- Be3 Co1 O4 (space group #38): r2SCAN+rVV10 (remark: not the ground state) net spin moment 0.38 Bohr magnetons per atom
- SnZn3Se4 (space group P4/mmm), on the lattice of SnZn3S4: GGA-PBE mean nearest-neighbour (NN) spacing 2.552 Å, ⟨d⟩ from the Se site to its 6 NNs 2.658 Å
- Zr2TiSiO8 (space group I-4m2): GGA-PBE ε_s 18.6
- O6 Ru1 Sr2 Zr1 (space group #87): GGA-PBEsol total density of states (TDOS) at E_F 0.263 states/eV per atom, electron spin polarization in an energy window around E_F -99.98 %, maximum local spin moment 1.388 Bohr magnetons
- Cd2SeTe (space group P-4m2), +1% biaxial strain in the (001) plane: HSE06@PBE theoretical electronic band gap 1.24 eV
- La1 N1 Sc3 (space group #221): MACE-MPA-0 (machine-learned potential) formation energy per atom -0.48 eV per atom
- yttrium tantalate (YTaO₄) (space group #125): SevenNet-l3i5 (machine-learned potential) mean atomic volume 12.5 Å³ per atom [experimental value: YTaO4 (P2/c): volume = 12.22 Å³/atom (diffraction)]
- ferroelectric LN (space group #161): GW (G₀W₀@PBE) theoretical E_g (direct) 5.037 eV [experimental value: smallest direct gap = 3.9 eV (single crystal, 298 K, direct transition)]
- Pb1 Sc1 Y1 (space group #139), (001) plane strained biaxially by -2.25%, remaining dimensions unchanged: GGA-PBE mean nearest-neighbour (NN) spacing 3.112 Å, minimum distance from Y to its nearest neighbors 3.169 Å, maximum distance from Y to its first-shell neighbors 3.592 Å
- HZO (HfZrO₄) (space group #115): WC mean atomic volume 11.0 Å³ per atom
- Ta1 W6 (space group #139), (001) in-plane biaxial strain of +1.5%: GFN1-xTB (tight binding) mean atomic volume 17.0 Å³ per atom
- B1 lead(II) telluride: MS2 mean atomic volume 33.3 Å³ per atom [experimental value: volume = 33.90 Å³/atom (diffraction)]
- cubic Ti₃Sb: revPBE (remark: doubtful: it includes the strain energy of another functional's geometry) formation energy per atom -0.36 eV per atom
- tetragonal lithium metaborate, -1.5% strain along the [001] axis, no transverse cell relaxation: GGA-PBEsol (remark: without LO-TO splitting) highest phonon wavenumber at q = 0 (without LO–TO splitting) 968 cm⁻¹
- Cd2 S1 Se1 (space group #123), (001) in-plane biaxial strain of +1%: GGA-PBE (remark: doubtful) mean density of states in a window of roughly ±0.2 eV centred on E_F 0.099 states/eV per atom
- Co3 Cu2 Ni3 (space group #166), pressure: 5 GPa: GGA-PBEsol mean density of states in a window of roughly ±0.2 eV centred on E_F 1.321 states/eV per atom, electron spin polarization in an energy window around E_F -75.28 %, maximum local spin moment 1.849 Bohr magnetons
- yttrium orthoaluminate (YAlO₃) (space group #140): PBEsol0 theoretical electronic band gap 5.95 eV
- Cs2 F4 Hg1 (space group #139), pressure: 2 GPa: GLLB-SC directionally averaged hole effective mass (harmonic mean) 0.810 m_e
- Ge1 Si1 (space group #164), (112̄0) in-plane biaxial strain of +0.8%: Tersoff (force field) mean atomic volume 21.5 Å³ per atom
- InGaSTe (space group Pmn21), +1.5% uniaxial strain along [100]: GGA-PBEsol a-axis lattice constant 4.138 Å, lattice constant b 10.65 Å, c lattice constant 4.563 Å, ρ 5.686 g/cm^3, mean nearest-neighbour (NN) spacing 2.589 Å, minimum distance from Te to its nearest neighbors 2.664 Å
- B2 Si1 V5 (space group #140), (100) in-plane biaxial strain of +0.8%: r²SCAN mean density of states in a window of roughly ±0.4 eV centred on E_F 0.435 states/eV per atom, strain energy per atom 2.324 meV/atom, mean biaxial stress (tension positive) 4.221 GPa
- C1 Si6 Sn1 (space group #111): GGA-PBEsol mean atomic volume 18.6 Å³ per atom
- Al1 In1 Sb2 (space group #156), (0001) plane strained biaxially by -1.5%, remaining dimensions unchanged: GGA-PBEsol mean nearest-neighbour (NN) spacing 2.682 Å, minimum distance from Al to its nearest neighbors 2.636 Å, maximum distance from Al to its first-shell neighbors 2.677 Å
- aluminum antimonide (AlSb) (space group #63): r²SCAN mean density of states in a window of roughly ±0.2 eV centred on E_F 0.380 states/eV per atom, average electron speed at the Fermi level 7.571 10⁵ m/s, energy difference ΔE with respect to the zincblende phase 269.0 meV/atom